We ran GGA-PBEsol on orthorhombic tridymite (SiO2) [C2221] and found that its volume is 15 Å³/atom. Experimentally, it has a volume of 15.08 Å³/atom (diffraction).